YN (P63/mmc) was studied in DD-r2SCANH, where its calculated smallest direct gap equals 2.229 eV. Measurements on YN (Fm-3m) find a smallest direct gap of 1.45 eV (powder, optical absorption edge).

hcp Ag (P6₃/mmc) (under +6.75% shear between [0001] and [112̄0]) was studied in EAM (force field) (remark: without LO-TO splitting), where its highest zone-center phonon frequency equals 177 cm⁻¹.

InAl₃Sb₂P₂ (P3m1) (uniaxial [11̄00] strain of +0.5%) was studied in HSE06, where its lowest optical phonon at the zone centre (negative if imaginary) equals 43.09 cm⁻¹.

Within optB88-vdW, CoSi (P2₁/c) is found to have a density of states within about 0.2 eV of the Fermi level of 0.176 states/eV per atom.